Computed values

crystal; space group; system; method; remark; result; experimental value
tetragonal SnZnNa₂Se₄; I-42m; pressure: 2 GPa; HSE06; -; "lattice parameter a 7.512 Å; c 6.502 Å; mass density 4.942 g/cm3; average nearest-neighbor distance 2.674 Å; shortest bond length from Sn to its first coordination sphere 2.526 Å; maximum first-shell Sn–neighbour separation r_max 2.526 Å"; -
rhombohedral ordered Cd₀.₈₇₅Zn₀.₁₂₅Se₀.₁₂₅Te₀.₈₇₅; R3m; (0001) plane strained biaxially by -1%; Stillinger-Weber (force field); -; "E_strained − E_unstrained 1.807 meV atom⁻¹; average in-plane stress (σ_xx + σ_yy)/2 (tensile > 0) -0.904 GPa"; -
tetragonal Pt₈Fe; I4/mmm; -; SevenNet-l3i5 (machine-learned potential); -; cell volume per atom 15 Å^3/atom; -
orthorhombic ordered Sr₀.₂₅Ca₀.₇₅S; Cmmm; -; PET-OMat-S (machine-learned potential); without LO-TO splitting; top zone-centre optical mode 265 cm-1; -
monoclinic Ir₄Co₄RhTi₃; P2/m; -; r2SCAN+rVV10; -; "electronic density of states near the Fermi level (within about 0.4 eV) 0.706 states/eV per atom; degree of spin polarisation around E_F -34.21 %; maximum local spin moment 1.839 μB"; -
cubic Ru₃V; Pm-3m; -; vdW-DF-C09; -; "electronic density of states near the Fermi level (within about 0.2 eV) 1.160 states/eV per atom; average band velocity magnitude at E_F 4.478 10⁵ m/s; modulus of rigidity (Hill average) 149.3 GPa; Young's modulus (Voigt–Reuss–Hill average) 385.9 GPa; elastic tensor component C11 440.6 GPa; elastic tensor component C12 243.6 GPa"; -
Ag5F4Br; I4/m; -; GGA-PBEsol; -; "R(589 nm) 27.62 %; RI at 589 nm 2.885; extinction coefficient κ (λ = 589 nm) 0.922; RI at 193 nm 1.640; extinction coefficient κ (λ = 193 nm) 0.849"; -
ZrMoSn2S8; C2/m; -; MACE-MPA-0 (machine-learned potential); -; bulk modulus K 35 GPa; -
orthorhombic C₄H₁₀N₂O₄; P2₁2₁2₁; (001) plane strained biaxially by -0.5%; r2SCAN+D3(BJ); -; effective mass of electrons 3.16 m_e; -
FeW3; Fm-3m; -; EAM (force field); -; cell volume per atom 15 Å^3/atom; -
TiMo3; R-3m; -; GGA-PBEsol; -; cell volume per atom 15 Å^3/atom; -
monoclinic RuKO₃; P2₁/c; (001) plane strained biaxially by -0.5%; r2SCAN+D3(BJ)-ATM; -; maximum local spin moment 0.485 μB; -
trigonal Al₂LuLaO₆; P-3m1; pressure: 5 GPa; HSE06; -; theoretical smallest valence-to-conduction band gap at the same k-point 5.570 eV; -
BaSrCo4P8; P4/mmm; +3% biaxial strain in the (001) plane; r²SCAN; -; theoretical band-gap energy 0.0 eV; -
triclinic C₁₆H₂₀S₂; P-1; pressure: 1 GPa; rVV10; -; minimum optical phonon frequency ω_min at the Γ point (imaginary modes negative) 58.42 cm-1; -
tetragonal NbHf₂Sb; P4/mmm; -; HSE06; -; "electronic density of states near the Fermi level (within about 0.2 eV) 0.438 states/eV per atom; average band velocity magnitude at E_F 5.940 10⁵ m/s"; -
tetragonal HfMoTiO₉; P4mm; -; HISS; doubtful: the cell isn't fully relaxed; theoretical band-gap energy 0.0 eV; -
rhombohedral Lu₂CCl₂; R-3m; pressure: 1 GPa; HSE06+D3; -; effective mass of electrons 0.51 m_e; -
tetragonal Ni₂TaAl; P4/mmm; -; r²SCAN; -; "elastic tensor component C13 160.2 GPa; elastic tensor component C33 288.0 GPa; elastic tensor component C44 134.6 GPa; ν_VRH 0.315; speed of sound (longitudinal, polycrystalline) 5.468 km/s; polycrystalline transverse sound velocity 2.842 km/s"; -
1T-HfSe₂; P-3m1; under uniaxial strain of +3% in the [0001] direction, other dimensions fixed; optB88-vdW; -; theoretical smallest valence-to-conduction band gap at the same k-point 1.439 eV; unstrained HfSe2 (1T, P-3m1): smallest direct gap 2.02 eV (reflectivity)
Mg2MnIBr5; Cm; spins alternating (010) planes; r2SCAN+rVV10; -; net magnetization 0.0 μB/atom; -
cubic Ni₆BBi₂; Fm-3m; +0.5% uniaxial deformation along [110]; PET-OMAD-S (machine-learned potential); -; "E_strained − E_unstrained -0.144 meV atom⁻¹; uniaxial tensile stress (negative in compression) -0.019 GPa"; -
tetragonal InCs₂Br₅; P4/mmm; -; PET-OMat-S (machine-learned potential); -; bulk modulus K 9 GPa; -
tetragonal GaMnCu₂Se₄; I-42m; -; PBEsol+DMFT; -; "maximum long-time d-shell magnetic moment in the paramagnetic phase 4.235 μB; maximum short-time (τ = 0) d-shell moment 4.311 μB"; -
ZnSnSb2; I-42d; +3% uniaxial strain along [100]; LDA; -; "E_strained − E_unstrained 3.978 meV atom⁻¹; uniaxial tensile stress (negative in compression) 1.460 GPa"; -
LaIr2Ga2; P4/nmm; -; r²SCAN; -; electronic density of states near the Fermi level (within about 0.2 eV) 0.426 states/eV per atom; -
Fe7Al; I4/mmm; +3.6% biaxial strain in the (001) plane; GGA-PBEsol; -; "lattice parameter a 4.098 Å; c 10.90 Å; mass density 7.578 g/cm3; average nearest-neighbor distance 2.442 Å; shortest bond length from Fe to its first coordination sphere 2.428 Å; maximum first-shell Fe–neighbour separation r_max 2.898 Å"; -
rutile VO2; P42/mnm; -; r²SCAN; -; "electronic density of states near the Fermi level (within about 0.2 eV) 0.457 states/eV per atom; degree of spin polarisation around E_F 100 %; maximum local spin moment 1.118 μB; energy relative to the fluorite phase -320.4 meV atom⁻¹"; -
monoclinic BiIn₂LaSe₄; P2/m; -; PBE0; -; "strong optical absorption onset E_onset at 10 μm⁻¹ 2.174 eV; R(589 nm) 37.93 %; RI at 589 nm 4.174; extinction coefficient κ (λ = 589 nm) 0.356; RI at 193 nm 1.189; extinction coefficient κ (λ = 193 nm) 2.321"; -
monoclinic TaCsAs₂O₈; C2/m; -; r²SCAN; -; cell volume per atom 18 Å^3/atom; -
orthorhombic NiFe₃; Cmmm; -; MS0; -; "electronic density of states near the Fermi level (within about 0.2 eV) 0.720 states/eV per atom; average band velocity magnitude at E_F 4.095 10⁵ m/s; degree of spin polarisation around E_F -37.88 %; maximum local spin moment 2.675 μB; energy relative to the R-3m phase 17.30 meV atom⁻¹"; -
A15 AuZr₃; Pm-3n; -3% equibiaxial strain in (110), other strain components zero; r²SCAN; -; "electronic density of states near the Fermi level (within about 0.2 eV) 0.931 states/eV per atom; E_strained − E_unstrained 36.01 meV atom⁻¹; average in-plane stress (σ_xx + σ_yy)/2 (tensile > 0) -9.844 GPa"; -